Simulation summary

r2SCAN meta-GGA predicts that Y3Ag2AuMg3 (Amm2, orthorhombic) has an E_form of -0.24 eV atom⁻¹. GGA-PBEsol predicts that CoGa3 (P42/mnm) (remark: doubtful: it includes the strain energy of another functional's geometry) has an E_form of -0.29 eV atom⁻¹. Measurements on it find a formation enthalpy of -118 kJ/mol (give or take 0.023, by high-temperature direct synthesis calorimetry). GGA-PBEsol predicts that Sc6RhTe2 (P-62m, hexagonal) has an E_form of -0.83 eV atom⁻¹. PBE+D4 predicts that MgCdZn3Te5 (R3m) has an E_form of -0.46 eV atom⁻¹. GGA-PBE predicts that Al5PAs2Sb2 (Imm2) has an E_form of -0.35 eV atom⁻¹. optB88-vdW gives Na4SrCS (P-6m2, hexagonal) (remark: doubtful: it includes the strain energy of another functional's geometry) an E_form of -0.05 eV atom⁻¹. GGA-PBE gives Ni4AlAs3 (P-3m1) (P-3m1 order with 12% unlike pairs) (remark: doubtful: it includes the strain energy of another functional's geometry) an E_form of -0.30 eV atom⁻¹. GGA-PBE gives In3BP4 (Pm) an E_form of -0.03 eV atom⁻¹. GGA-PBEsol predicts that CsScSeTe (Fmmm, orthorhombic) has an E_form of -1.39 eV atom⁻¹. WC predicts that SrBaZr2O6 (Pmm2, orthorhombic) (remark: doubtful: it includes the strain energy of another functional's geometry) has an E_form of -3.37 eV atom⁻¹. PET-OMat-S (machine-learned potential) predicts that Mn3Co3Al2 (P-4m2, tetragonal) has an E_form of -0.18 eV atom⁻¹. PET-OMAD-S (machine-learned potential) gives KCdCl3 (Pm-3m, cubic) an E_form of -1.44 eV atom⁻¹. In the lab, KCdCl3 (Pnma) shows a formation enthalpy of -844.7 kJ/mol, or -1.751 eV/atom (298 K, quoted from Glushko's handbook). DFT-LDA predicts that MoReS4 (R3m, rhombohedral) (remark: doubtful: it includes the strain energy of another functional's geometry) has an E_form of -0.74 eV atom⁻¹. optB88-vdW gives LiSb2GaSe5 (P3m1) an E_form of -0.46 eV atom⁻¹. GGA-PBE predicts that VRhAs (Pnma, orthorhombic) has an E_form of -0.47 eV atom⁻¹. GGA-PBEsol predicts that C54 TiGe2 (Fddd, orthorhombic) (remark: doubtful: it includes the strain energy of another functional's geometry) has an E_form of -0.51 eV atom⁻¹. vdW-DF predicts that Cu6AsPO8 (P23, cubic) has an E_form of -0.95 eV atom⁻¹. GGA-PBEsol gives YAl2BO6 (R32) an E_form of -2.72 eV atom⁻¹. SevenNet-0 (machine-learned potential) predicts that HgGeSb2Te5 (P3m1, trigonal) (remark: doubtful: it includes the strain energy of another functional's geometry) has an E_form of -0.12 eV atom⁻¹. GGA-PBE gives SrPbCl4 (R-3m, rhombohedral) an E_form of -1.87 eV atom⁻¹. GGA-PBEsol predicts that CoPdNi2Ge4 (Pm) has an E_form of -0.38 eV atom⁻¹. SevenNet-l3i5 (machine-learned potential) gives InAlO3 (R3c, rhombohedral) an E_form of -2.23 eV atom⁻¹. r2SCAN meta-GGA predicts that InGaPSb (Pmm2, orthorhombic) (remark: doubtful: it includes the strain energy of another functional's geometry) has an E_form of -0.25 eV atom⁻¹. GGA-PBE gives ordered CoGe0.25Si0.75 (Pm, monoclinic) an E_form of -0.42 eV atom⁻¹. MACE-MPA-0 (machine-learned potential) gives SrGeTi2O6 (P4mm, tetragonal) (remark: doubtful: it relaxed to a cell whose proportions differ from the given one's by over 8%) an E_form of -2.84 eV atom⁻¹. GGA-PBEsol predicts that MgCd3S2Se2 (Amm2) has an E_form of -0.76 eV atom⁻¹. GGA-PBE predicts that CdZnSSe (Cm, monoclinic) has an E_form of -0.67 eV atom⁻¹. GGA-PBEsol predicts that WNiP2 (P-3m1, trigonal) has an E_form of -0.50 eV atom⁻¹. GGA-PBE gives TaRuP2 (Pmm2) an E_form of -0.61 eV atom⁻¹. r2SCAN meta-GGA gives Hf4CN3 (C2/m) (started as C2/m (form 1)) an E_form of -1.84 eV atom⁻¹. MACE-MPA-0 (machine-learned potential) gives YHO2 (Pnma, orthorhombic) an E_form of -2.78 eV atom⁻¹. GGA-PBEsol gives ZrNbN2 (P4/mmm, tetragonal) an E_form of -1.53 eV atom⁻¹.